Calculations on lanthanum oxide in Pnma with GGA-PBEsol yield a ΔH_f of -3.39 eV atom⁻¹. Measurements on La2O3 (A-type hexagonal, P-3m1) find a formation enthalpy of -1793.7 kJ/mol.
With r²SCAN, we obtain for LiPt2Be in P4/mmm a V/N of 11.8 Å^3/atom.
With r²SCAN+U, we obtain for TlCrF3 in I4/mcm a calculated energy band gap of 1.46 eV.
Calculations on Sr2SbBr in R-3m with r²SCAN+rVV10 yield a ΔH_f of -1.70 eV atom⁻¹.
With r²SCAN, we obtain for CaWN2 in P63/mmc a total magnetic moment per atom of 0.00 μB/atom.
Calculations on rubidium tetrafluoroaurate in Pm-3m with G0W0 with spin-orbit coupling yield a calculated energy band gap of 7.76 eV.
With r²SCAN+rVV10, we obtain for LiCuNbBr7 in C2/m a V/N of 27.0 Å^3/atom.
Calculations on antimony trioxide in P21/m with r²SCAN+rVV10 yield a calculated energy band gap of 2.98 eV. As measured, Sb2O3 (Fd-3m) has an optical gap of 4.0 eV (roughly, for indirect transitions, at an unstated temperature, by optical measurements).
With the free ion's multiplets, we obtain for YbZrF6 (ytterbium zirconium fluoride) in Fm-3m an effective paramagnetic moment μ_eff of the isolated f-electron ion at 300 K of 0.00 μ_B.
With r²SCAN+U, we obtain for manganese(II) oxide in Pmmn a largest local moment of 3.97 μ_B, a magnetization of 0.00 T and a FM stabilisation energy against the most favourable competing order of -148 meV per magnetic atom. When MnO (Fm-3m) is measured, the ordered moment is 4.79 μB (for Mn).
Calculations on MgPtSi (magnesium platinum silicide) in Pnma with r²SCAN yield a total magnetic moment per atom of 0.00 μB/atom.
Calculations on NiTa2SeS4 in Cmcm with HSE yield a calculated E_g^dir of 0.10 eV.
Calculations on Na2Hg3F12 in P-1 with r²SCAN yield a ΔH_f of -1.60 eV atom⁻¹.
Calculations on NaMn2O4 (sodium manganese oxide) in Cmcm with r²SCAN+U yield a total magnetic moment per atom of 0.00 μB/atom.
Calculations on Fe4O5Cl2 in Immm with r²SCAN+U+rVV10 yield a ΔH_f of -1.47 eV atom⁻¹.
Calculations on RbMnZrF7 (rubidium manganese zirconium fluoride) in Cmcm with GGA-PBE yield a density ρ of 3.84 g/cm^3, an energy relative to the most stable decomposition products of -6 meV atom⁻¹ and an E_coh per atom of 5.08 eV atom⁻¹.